Benchmark for C10H19NO6 (P1)

Volume: calculated: r2SCAN+rVV10 7.46 Å³/atom | measured: 7.78 Å³/atom (120 K, diffraction)